spinel CuCr2Se4
functional: DFT (PBE)
unit cell dimension a: 10.40 Å
ρ: 5.713 g/cm3
average nearest-neighbor distance: 2.428 Å
experiment: a = 10.36 Å (spinel), density = 5.818 g/cm³ (spinel, ceramic, X-ray density)

O12 Ru2 Sr6 Zn1 (space group C2/m), (001) in-plane biaxial strain of +1.5%
functional: PET-OMat-S (machine-learned potential)
E_strain: 2.795 meV/atom
⟨σ∥⟩ (tension positive): 2.067 GPa

rock-salt NbC
functional: RPBE
remark: without LO-TO splitting
highest-frequency Γ mode without LO–TO splitting: 511 1/cm
experiment: zone-centre TO phonon = 17 THz, or 567 cm⁻¹ (zone-centre optical mode, TO and LO not distinguished)

Fe2 Ni9 Pt1 (space group P4/mmm)
functional: EAM (force field)
lowest Γ-point phonon frequency excluding acoustic modes (imaginary reported as negative): 91.68 1/cm

RbCuAlN2 (space group P-4m2), -0.5% biaxial strain in the (001) plane
functional: MACE-MPA-0 (machine-learned potential)
cell volume per atom: 16.8 Å^3/atom

Al2 Co1 Pt1 (space group P4/mmm)
functional: DFT (PBEsol)
ρ: 9.960 g/cm3
average nearest-neighbor distance: 2.522 Å
unit cell dimension a: 2.968 Å
lattice parameter c: 5.829 Å
average nearest-neighbor distance at the 8-coordinate Pt site: 2.628 Å

α-SnSe (space group Pnma)
functional: MACE-MPA-0 (machine-learned potential)
remark: doubtful: it includes the strain energy of another functional's geometry
ΔE relative to Cmcm: -9.54 meV/atom

YTiO2S (space group P4/mmm)
functional: DFT (PBE)
cell volume per atom: 14.7 Å^3/atom

marcasite-type CoSb2
functional: DFT (PBE)
unit cell dimension a: 5.612 Å
unit-cell parameter b: 6.417 Å
lattice parameter c: 3.405 Å
ρ: 8.191 g/cm3
average nearest-neighbor distance: 2.553 Å
shortest Co nearest-neighbor distance: 2.553 Å
experiment: CoSb2 (P21/c): density = 8.34 g/cm³ (300 K)

Co1 Fe1 O6 Pb2 (space group Fm-3m)
functional: DFT (LDA)
cell volume per atom: 10.6 Å^3/atom

Bi3 Ge1 Sb1 Te7 (space group P3m1)
functional: rev-vdW-DF2
hole eff. mass (directional harmonic avg.): 0.070 m_0

Al1 As1 P2 Sb2 (space group P3m1)
functional: DFT (PBE)
remark: doubtful: the gap is so narrow that the bands may be inverted
electron effective mass m*: 0.42 m_0

Au1 Cl1 Te2 (space group Cmcm), 1 GPa
functional: DFT (PBE)
unit cell dimension a: 4.097 Å
unit-cell parameter b: 12.25 Å
lattice parameter c: 8.725 Å
ρ: 7.395 g/cm3
average nearest-neighbor distance: 2.814 Å
smallest first-neighbour distance of tellurium: 2.709 Å
experiment: Au1 Cl1 Te2 (Cmcm): a = 4.02, b = 11.867, c = 8.773 Å (diffraction, on the paper's own axes)

Ge2 Mg1 O5 Zr1 (space group P3m1), (0001) in-plane biaxial strain of +1.5%
functional: optB88-vdW
electron effective mass m*: 0.84 m_0

PdN6H12O4 (space group C2/m), +1.2% biaxial strain in the (001) plane
functional: r²SCAN+rVV10
distance from H to its farthest first-shell neighbor: 1.018 Å
εzz (z normal to the (001) plane): -1.327 %

Ag2TaNbO6 (space group R3), +0.8% biaxial strain in the (11-20) plane
functional: DFT (r2SCAN)
electron effective mass m*: 0.72 m_0

La1 O3 Sc1 (space group P3m1)
functional: DFT (PBE)
calculated Eg^dir: 3.657 eV
experiment: La1 O3 Sc1 (Pnma): band gap = 6.0 eV (onset of optical conductivity)

Al1 Bi2 O6 Sc1 (space group P-6m2)
functional: DFT (LDA)
C33: 242.0 GPa
C44: 84.77 GPa
isotropic Poisson ratio (VRH): 0.355
longitudinal acoustic velocity (polycrystalline average): 5.652 km/s
polycrystalline shear wave velocity: 2.677 km/s
elastic-constant Debye temperature TD: 377.3 K

Ir1 La1 Si3 (space group I4mm), (001) in-plane biaxial strain of -1%
functional: DFT (PBEsol)
cell volume per atom: 17.5 Å^3/atom
experiment: unstrained Ir1 La1 Si3 (I4mm): volume = 18.04 Å³/atom (diffraction)

S1 Se1 W1 (space group R3m)
functional: PBE0@PBE
calculated VBM–CBM gap: 2.04 eV
experiment: S1 Se1 W1 (R3m): optical gap = 1.77 eV (film, 1 layer, 295 K, micro-photoluminescence peak)

Pb7 Si3 (space group R3m)
functional: SevenNet-l3i5 (machine-learned potential)
enthalpy of formation: 0.36 eV atom⁻¹

ordered W0.5Mo0.5Si2 (space group C2/m), sheared by +1.5% between the [001] and [010] axes
functional: PW91
density of states within about 0.2 eV of the Fermi energy: 0.081 states/eV per atom

O2 Te1, 2D sheet
functional: HSE06@PBE
calculated Eg^dir: 3.716 eV

Mg1 Pb1 (space group Pmma)
functional: DFT (PBE)
average vF: 11.19 10⁵ m/s